{"formula": "Mn2ScTaO6", "sg": "#14", "xc": "r2SCAN+U", "volume per atom [Å3/atom]": 11.3}
{"formula": "Mn2RhTe6", "sg": "#162", "xc": "r2SCAN+rVV10", "volume per atom [Å3/atom]": 25.7}
{"formula": "VCr2C2", "sg": "#63", "xc": "DFT (r2SCAN)", "volume per atom [Å3/atom]": 9.6, "experiment": "volume = 9.27 Å³/atom (diffraction)"}
{"formula": "Sc6PtAs2Se3", "sg": "#12", "xc": "DFT (r2SCAN)", "volume per atom [Å3/atom]": 20.6}